First-principles data

Calculations on PdBa6 [P2_1/m] with r2SCAN yield a magnetic moment of 0.03 μB per atom.
With PBEsol against the same mixture, we obtain for Zr6Pt16Si7 [Fm-3m] (compare: mixture) an energy in PBEsol above the mixture of its competing phases of 38 meV per atom.
Calculations on TiUPa [P6_3/mmc] with PBE yield a formation energy of 0.00 eV per atom.
With r2SCAN, we obtain for Li7N2Cl [R-3m] a volume of 11.8 Å³ per atom.
With r2SCAN, we obtain for Nb2GdB6 [P6/mmm] a shear modulus of 216 GPa and a Young's modulus of 498 GPa.
With derived from G0W0 from HSE06, we obtain for MgSe (magnesium selenide) [P4_332] a widening of HSE06's gap by G0W0 of 1.55 eV.
Calculations on Ni2MgCa6 [Immm] with r2SCAN yield a volume of 29.8 Å³ per atom.
Calculations on BSO4F [Cc] with HSE06 yield a computed band gap of 8.94 eV.
Calculations on NbMoO4 [I41md] with r2SCAN+U yield a magnetic moment of 0.00 μB per atom.
Measurements on CaTaO2N (orthorhombic perovskite, Pnma) find a band gap of 2.47 eV (powder, UV-vis diffuse reflectance). With HSE06, we obtain for CaTaO2N (calcium tantalum oxynitride) [Pna2_1] a computed band gap of 2.64 eV.
With r2SCAN+U, we obtain for CoMnSe2O6 [P2_1/c] a formation energy of -1.27 eV per atom.
With PBE, we obtain for CsCoBr3 [P63/mmc] a formation energy of -0.95 eV per atom.
Calculations on Ta9C3H8 [P3m1] with r2SCAN yield a volume of 9.9 Å³ per atom.
Calculations on Rh4YCaGe4 [P4/mmm] with r2SCAN yield a formation energy of -0.91 eV per atom.
Calculations on Sc2Hf2O7 [Cc] with r2SCAN yield a volume of 11.7 Å³ per atom.
Calculations on KCaI3 (potassium calcium triiodide) [Cmcm] with r2SCAN yield a magnetic moment of 0.00 μB per atom.
Calculations on CsCu3O2 [P-3m1] with r2SCAN yield a density of 4.68 g/cm³, an energy above competing phases of -16 meV/atom and a cohesive energy of 3.83 eV/atom.
Calculations on Cu8K3S8 [Imm2] with r2SCAN yield a volume of 18.7 Å³ per atom.
With r2SCAN+rVV10, we obtain for Mo3CsTe6 [P-1] (spin-restricted) a formation energy of -0.45 eV per atom.
In experiments on VLuO3 (Pnma), the Curie-Weiss temperature is -250 K. With r2SCAN fit to orders, we obtain for VLuO3 perovskite a magnon bandwidth by the fit to orders of 62 meV, a Curie-Weiss temperature by the fit to orders of 133 K and a spin-wave stiffness by the fit to orders of 87 meV Å².
With r2SCAN, we obtain for WMoSi4 [Cccm] a density of 8.13 g/cm³, an energy above competing phases of 37 meV/atom and a states at Fermi level of 0.032 per eV per atom.
Calculations on cubic perovskite rubidium lead trifluoride [Pm-3m] with r2SCAN yield a volume of 22.1 Å³ per atom.
With r2SCAN, we obtain for InEuN [P4/nmm] a largest atomic moment of 6.45 μB, a magnetisation of 1.35 T, a size of the spin polarisation at Fermi level of 84 % and a lead of parallel spins over the best other order of 4 meV per magnetic atom.
In experiments on Sr2MnO4 (I4/mmm), the volume is 12.80 Å³/atom (diffraction). With PBE, we obtain for Sr2MnO4 [I4/mmm] a volume of 13.0 Å³ per atom.
Calculations on AgCsF2 [R-3m] with r2SCAN yield a formation energy of -1.94 eV per atom.
Calculations on LiTlO2 [I41/amd] with HSE06 yield a computed least direct gap of 2.52 eV.
With r2SCAN, we obtain for Pt2La [P6/mmm] (remark: the magnetic order is undecided) a largest atomic moment of 0.14 μB, a magnetisation of 0.05 T, a size of the spin polarisation at Fermi level of 18 % and a lead of parallel spins over the best other order of 2 meV per magnetic atom.
Calculations on Ca3LaSbTe3 [P4/mmm] with r2SCAN yield a formation energy of -1.77 eV per atom.
Calculations on Ni2P2O7 (dinickel diphosphate) [P-31m] with r2SCAN yield a computed band gap of 2.89 eV.
Calculations on SnRbS2 [R-3m] with r2SCAN yield a density of 4.11 g/cm³, an energy above competing phases of 160 meV/atom, a cohesive energy of 3.27 eV/atom and a states at Fermi level of 0.91 per eV per atom.
With PBE, we obtain for La2ZnSi3 [P6/mmm] a formation energy of -0.69 eV per atom.
Calculations on AlAuBa2Si2 [P-6m2] with r2SCAN yield a density of 5.54 g/cm³, an energy above competing phases of 40 meV/atom and a states at Fermi level of 0.62 per eV per atom.